First-principles data

Task: estimate the DFT (LDA) result for Al5BN3P3 (space group Cm, no. 8) (at a pressure of 6 GPa).
Answer: near-Fermi-level density of states (DOS, window half-width ≈ 0.4 eV) 0.077 states/eV per atom

Task: estimate the MACE-MPA-0+D3(BJ) (machine-learned potential) result for O3-type NaCrO2 (uniaxial [1-100] strain of -1%) (remark: not the ground state).
Answer: lowest optical phonon frequency at Γ (imaginary shown as negative) 182.4 cm⁻¹

Q: What does DFT-PBE give for TaWC2 (space group R-3m, no. 166) (uniaxial [1-100] strain of +2.4%)?
A: The average volume per atom is 11.0 Å³/atom.

Q: What does DFT (r2SCAN) give for WC (space group P6_3mc, no. 186) ((0001)-plane biaxial strain: -2%)?
A: The calculated energy gap is 0.00 eV.
When unstrained WC (P-6m2) is measured, the band gap is 0 eV (a metal, no gap).

Q: What does DFT (LDA) give for anti-CdI2-type Ag2O?
A: The density of states at the Fermi level is 0.686 states/eV per atom and the Fermi velocity averaged over the Fermi surface is 3.643 10⁵ m/s.

Q: What does SevenNet-0+D3(BJ) (machine-learned potential) give for GaAlWO6 (space group P-421m) (+0.5% biaxial strain in the (001) plane)?
A: The average volume per atom is 10.3 Å³/atom.

Task: estimate the MACE-MPA-0 (machine-learned potential) result for Ti2CN (space group Cmmm, no. 65) (sheared by +2.4% between the [001] and [100] axes).
Answer: strain energy per atom 3.653 meV atom⁻¹ and σ_shear 4.949 GPa

Q: What does DFT-PBE give for PdB (space group Pnma)?
A: The near-Fermi-level density of states (DOS, window half-width ≈ 0.2 eV) is 0.389 states/eV per atom.

Q: What does DFT-PBE give for ordered GaP0.125As0.875 (space group Pm, no. 6)?
A: The unit-cell edge length a is 7.001 Å, the length of lattice vector b is 4.043 Å, the unit-cell parameter c is 13.40 Å, the mass per unit volume is 4.948 g/cc, the average nearest-neighbour interatomic distance is 2.461 Å and the β angle of the conventional unit cell is 100.0 degrees.

Task: estimate the vdW-DF-cx result for ordered ZnS0.5Se0.5 (space group Pmn2_1, no. 31) ((010)-plane biaxial strain: -0.8%).
Answer: strain energy per atom 1.099 meV atom⁻¹ and half-trace of the in-plane stress tensor (compression negative) -1.021 GPa

Q: What does PET-OMat-S+D3(BJ) (machine-learned potential) give for TiS2 (space group I-42d, no. 122) (at a pressure of 0.5 GPa)?
A: The average volume per atom is 22.9 Å³/atom.
When TiS2 (C2/m) at ambient pressure is measured, the volume is 39.12 Å³/atom (diffraction).

Task: estimate the MACE-MPA-0 (machine-learned potential) result for NaFeSn2O6 (space group C2/c, no. 15) (remark: not the ground state).
Answer: bulk elastic modulus 71 GPa

Task: estimate the PBE0@PBE result for ZrSnS2Se2 (space group C2) (+3% uniaxial strain along [010]).
Answer: calculated direct gap Eg,dir 2.702 eV

Task: estimate the PW91 result for Ta2NbWSe8 (space group P2/m).
Answer: near-Fermi-level density of states (DOS, window half-width ≈ 0.4 eV) 0.655 states/eV per atom

Q: What does DFT-PBE give for Co3NiSi8 (space group Cmmm, no. 65) (at a pressure of 5 GPa)?
A: The average volume per atom is 12.7 Å³/atom.

Q: What does HSE06@PBE give for Ca3WO6 (space group P21/c) (+0.8% biaxial strain in the (001) plane)?
A: The calculated energy gap is 4.94 eV.
In experiments on unstrained Ca3WO6 (P21/c), the band gap is 3.6 eV (powder, diffuse reflectance).

Q: What does MACE-MPA-0 (machine-learned potential) give for Hf4W2BN (space group P-3m1, no. 164)?
A: The formation energy is -0.35 eV/atom.

Q: What does DFT-PBEsol give for FeRhPtAl (space group Pmmm, no. 47)?
A: The unit-cell edge length a is 3.385 Å, the length of lattice vector b is 3.995 Å, the unit-cell parameter c is 3.995 Å, the mass per unit volume is 11.70 g/cc, the average nearest-neighbour interatomic distance is 2.618 Å and the shortest Rh nearest-neighbour distance is 2.618 Å.

Q: What does DFT-PBE give for SrC2N2S2 (space group C2/c) (-0.8% uniaxial strain along [010])?
A: The average volume per atom is 19.9 Å³/atom.
In experiments on unstrained SrC2N2S2 (C2/c), the volume is 19.12 Å³/atom (diffraction).

Task: estimate the revPBE+D3(BJ) result for Mg3Cu3As4 (space group P-43m, no. 215) ((001)-plane biaxial strain: +3%).
Answer: near-Fermi-level density of states (DOS, window half-width ≈ 0.2 eV) 0.515 states/eV per atom

Task: estimate the PET-OMat-S (machine-learned potential) result for ordered Ta0.5Nb0.5As0.5Sb0.5 (space group Pc, no. 7).
Answer: G_VRH 71.06 GPa and Young's modulus E in the Hill approximation 183.4 GPa

Q: What does optB88-vdW give for Pb3S2Se (space group P-3m1, no. 164)?
A: The single-crystal elastic constant C33 is 79.94 GPa, the single-crystal elastic constant C44 is 46.95 GPa, the isotropic Poisson ratio (VRH) is 0.267, the longitudinal acoustic velocity (polycrystalline average) is 3.550 km/s, the polycrystalline transverse sound velocity is 2.002 km/s and the Debye temperature from elastic constants is 219.1 K.

Q: What does PET-MAD-S 1.6+D3(BJ) (machine-learned potential) give for an isolated sheet of ordered MoSe0.5S1.5 (-0.8% uniaxial strain along the shortest lattice vector)?
A: The strain energy per atom is 0.770 meV atom⁻¹ and the σ2D (uniaxial, tensile positive) is -1.022 N/m.

Q: What does DFT (LDA) give for CoPt2Ni (space group P3m1, no. 156)?
A: The near-Fermi-level density of states (DOS, window half-width ≈ 0.2 eV) is 1.226 states/eV per atom, the Fermi velocity averaged over the Fermi surface is 3.087 10⁵ m/s, the spin polarization P close to the Fermi level is -65.59 % and the maximum spin magnetic moment on a single atom is 1.915 μB.